DFT results

Compound, Symmetry, System, observed, Method, Average volume per atom [Å³ per atom]
MgCdSe2 (magnesium cadmium selenide), No. 122, -, -, PET-OMAD-S+D3(BJ) (machine-learned potential), 26.2
Ni3AgInBi, P3m1, -, -, PET-OMat-S (machine-learned potential), 16.0
CaAgAs (calcium silver arsenide), No. 189, -0.8% biaxial strain in the (0001) plane, unstrained CaAgAs (P-62m): volume = 21.32 Å³/atom (diffraction), DFT (PBE), 21.6
HfTiSi2O8, No. 119, -, -, SevenNet-0 (machine-learned potential), 10.5
Y2O3, Pbcn, -, Y2O3 (Ia-3): volume = 14.91 Å³/atom (diffraction), PET-MAD-S 1.6+D3(BJ) (machine-learned potential), 14.0
Y3GaO6 (yttrium gallium oxide), No. 36, -0.5% uniaxial strain along [001], -, MACE-MPA-0+D3(BJ) (machine-learned potential), 13.4
w-boron nitride, -, -0.8% biaxial strain in the (11-20) plane, unstrained BN (F-43m): volume = 5.91 Å³/atom (diffraction), vdW-DF-cx, 5.9
PdTaNbS6 (palladium tantalum niobium sulfide), No. 8, +2.25% uniaxial strain along [010], -, PBE+D3(BJ), 18.8